DFT results

griceite (LiF) by GGA-PBE → D_calc 2.575 g/cm³, ⟨dNN⟩ 2.030 Å, cell parameter a 4.059 Å, mean distance d_avg of the 6 nearest atoms from the F site 2.030 Å [measured: density = 2.6 g/cm³ (single crystal, 293 K), a = 4.02 Å (X-ray diffraction)]